At the DFT (r2SCAN) level, a Hf atom occupying a Sr lattice site (HfSr) in Sr2CoPdN (strontium cobalt palladium nitride) (P4/mmm) (substitution level 1/12) shows a ΔE_sub of -0.39 eV.
At the DFT (PBEsol) level, FeVO4 (iron vanadium oxide) (I-4m2) shows a highest spin magnetic moment among all atomic sites of 3.512 Bohr magnetons. Experiment gives FeVO4 (P-1) an ordered moment of 4.51 μB (for Fe, the largest of three sites, along the ellipse's major axis, at 2 K, by neutron diffraction).
According to DFT (LDA), the (100) surface of intermetallic TiMo6 (Fmmm) (t_film = 7.8 Å) has a density of states within about 0.2 eV of the Fermi energy of 0.997 states/eV per atom.
At the DFT (r2SCAN) level, the (100) surface of Pb2SeTe (Pmn21) (t_film = 6.8 Å) shows an electron affinity of 3.98 eV.
At the DFT (r2SCAN) level, the (110) surface of MnSn4Te5 (I4) (20.7 Å film) (remark: not the ground state) shows a highest spin magnetic moment among all atomic sites of 4.579 Bohr magnetons.
According to DFT (PBEsol), a Lu atom occupying a Sr lattice site (LuSr) in scheelite SrWO4 (doped with 25% lutetium) (remark: doubtful: differences from other cells or methods may come from unequal k-meshes, smearings or other settings) has a highest spin magnetic moment among all atomic sites of 0.176 Bohr magnetons.
At the DFT (LDA) level, ZrW2CrMo2N6 (P312) shows a calculated electronic band gap of 0.00 eV.
According to hybrid DFT (HSE06), the (110) surface of intermetallic Ti2CoGa (P4/mmm) (t_film = 3.9 Å) has a vacuum work function of 4.19 eV.
According to DFT (PBEsol), neutral He at an interstitial site (He_i) in intermetallic MnFe6Ga (P-6m2) (24-atom cell, chemical potentials of the pure elements) (remark: doubtful) has a defect formation enthalpy ΔH_f of 4.61 eV.
According to hybrid DFT (HSE06), a (10-11) film of Ba2Sr7 (about 10 Å thick ({811} on the underlying cubic axes), with Ca for the outermost Sr) has a calculated electronic band gap of 0.00 eV.
At the DFT (LDA) level, the (110) surface of intermetallic WMn2Al (Fm-3m) (t_film = 6.2 Å) shows a vacuum work function of 4.81 eV.
At the DFT (r2SCAN) level, an As atom occupying a Si lattice site (AsSi) in stishovite (SiO2) (substitution level 1/8) shows a lattice parameter a of 4.241 Å, a cell parameter along the c axis of 2.719 Å, a mean dopant-site bond length (CN = 6) of 1.923 Å and a volume change per atom of 4.618 %.